First-principles data

PBEsol run on ZrNbN2 in C2/m finished: computed band-gap energy = 0.0 eV
HSE12s run on Ir2 Pt1 Zr1 in P4/mmm, #123 finished: computed band-gap energy = 0.0 eV
HISS run on Y2ZnIn in P4/mmm, -1.2% uniaxial strain along [001] finished: computed band-gap energy = 0.0 eV
HISS run on Eu4SSe2Te in Cmmm (remark: doubtful) finished: computed band-gap energy = 1.4 eV
HSE06+D3 run on I6 Mg2 Zn1 in C2/m, #12 finished: computed band-gap energy = 3.4 eV
SOGGA run on Ag4 Ba1 Pd2 in I4/mmm, #139 finished: computed band-gap energy = 0.0 eV
evGW@r2SCAN run on La1 Li2 Na1 P2 in P-3m1, #164 finished: computed band-gap energy = 1.5 eV
HISS run on Ga1 La1 Ni1 in P4/nmm, #129 finished: computed band-gap energy = 0.0 eV
HSE06 run on Ge1 Si1 in P21, #4 finished: computed band-gap energy = 1.4 eV [experimental value: Si0.5Ge0.5 (alloy, amorphous): optical gap 1.43 eV (film, hydrogenated a-Si,Ge:H, about 50 at.% Ge, magnetron sputtered, Tauc plot)]
HSE06 run on Ga1 Ni4 Sc1 in Cmmm, #65 finished: computed band-gap energy = 0.0 eV
DSH run on La3 S12 Sc4 Y1 in Pm, #6 finished: computed band-gap energy = 3.4 eV
HSE06 run on CaF2-type nickel disilicide, under biaxial strain of -1.5% in the (110) plane finished: computed band-gap energy = 0.0 eV
HSE06 run on F1 Ge1 La1 N2 in Cmcm, #63, uniaxial [100] strain of -2.4% finished: computed band-gap energy = 2.6 eV
HSE06 run on Al1 Au1 Ga2 Ge2 Sc3 in Amm2, #38 finished: computed band-gap energy = 0.0 eV
HSE06 run on Mo1 N2 Zn1 in P63mc, #186, under biaxial strain of +3% in the (10-10) plane (remark: doubtful) finished: computed band-gap energy = 0.3 eV
MS-PBEl run on Ca2 S1 Se1 in R-3m, #166, uniaxially strained by +1.5% along [0001], zero transverse strain finished: computed band-gap energy = 2.7 eV
HLE17 run on Ca5 Nb1 O6 in C2/m, #12, uniaxial [100] strain of +1.2% finished: computed band-gap energy = 0.0 eV
r2SCAN+rVV10 run on AlB2-type chromium diboride in P6/mmm, #191 finished: computed band-gap energy = 0.0 eV [experimental value: band gap 0 eV (a metal, no gap)]
HSE06 run on CdAlAsSe in R3m finished: computed band-gap energy = 2.0 eV
HSE06 run on N2 Si1 in Pa-3, #205 finished: computed band-gap energy = 6.8 eV
HSE06 run on Ag1 Sc1 Se2 in R3m, #160, uniaxial [0001] strain of +1.5% finished: computed band-gap energy = 1.7 eV
DD-RSH-CAM run on ZrSe2 (zirconium(IV) selenide) in R-3m, #166 finished: computed band-gap energy = 0.9 eV [experimental value: ZrSe2 (1T, P-3m1): band gap 1.1 eV]
HISS run on SrSn3Te3Se in Amm2 finished: computed band-gap energy = 0.5 eV
HSE06 run on Ca1 Mg2 N1 Sb1 in P4/mmm, #123 finished: computed band-gap energy = 0.7 eV
MS2 run on zinc blende cadmium(II) selenide in F-43m, #216 finished: computed band-gap energy = 0.9 eV [experimental value: band gap 1.7 eV (sphalerite, 300 K, direct)]
rMS-RPBEl run on LaZr3 in Pmm2 finished: computed band-gap energy = 0.0 eV
HSE06 run on Cu1 N4 Zr3 in I4/mmm, #139 finished: computed band-gap energy = 0.0 eV
HSE06 run on Ag2 Au2 Pd1 Pt1 Y2 in C222, #21 finished: computed band-gap energy = 0.0 eV
LDA run on Ge1 O6 Y2 Zn1 in R3, #146 finished: computed band-gap energy = 3.7 eV
HISS run on ilmenite zinc tin trioxide finished: computed band-gap energy = 4.4 eV [experimental value: optical gap 3.7 eV (at an unstated temperature, by optical absorption)]
HSE12s run on TaTiWSi6 in Fmm2 finished: computed band-gap energy = 0.0 eV
HSE06 run on chalcopyrite magnesium silicon nitride finished: computed band-gap energy = 4.8 eV [experimental value: MgSiN2 (Pna21): band gap 5.6 eV (X-ray emission and absorption)]